DFT results

When unstrained LiNi2Sn (Fm-3m) is measured, the volume is 13.25 Å³/atom (diffraction). At the PET-OMAD-S (machine-learned potential) level, LiNi2Sn (space group Fm-3m) (-2% biaxial strain in the (110) plane) shows a volume per atom of 12.6 Å³ per atom. According to PET-MAD-S 1.6 (machine-learned potential), InCdAgSb2 (space group Cmc2_1) ((001) plane strained biaxially by +1%) (remark: doubtful: it relaxed to a cell whose proportions differ from the given one's by over 8%) has a volume per atom of 27.1 Å³ per atom. At the DFT (PBEsol) level, RbKAs2F12 (space group P-1) (+1.6% biaxial strain in the (001) plane) shows a volume per atom of 15.5 Å³ per atom. At the DFT (PBE) level, WMoN2 (space group Pmma) (remark: doubtful: the cells may differ in a second way, such as a distortion that only some of them made, so their differences needn't come from the stated change) shows a volume per atom of 10.1 Å³ per atom.